Computed values

A-lanthanum(III) oxide, under 3 GPa by DFT (PBE) => V/N 16.2 A^3/atom [experimental value: La2O3 (Ia-3) at ambient pressure: volume 18.62 Å³/atom (diffraction)]
rock-salt titanium mononitride (Fm-3m), +1% strain applied along the [001] axis by DFT (PBE) => V/N 9.7 A^3/atom [experimental value: unstrained TiN (Fm-3m): volume 9.49 Å³/atom (diffraction)]
Lu3Pt2PdBi3 (Imm2) by PET-OMat-S (machine-learned potential) => V/N 24.6 A^3/atom
monoclinic IrPt2PdSi4 (Pm), -1% strain applied along the [010] axis by PET-OMAD-S (machine-learned potential) => V/N 14.5 A^3/atom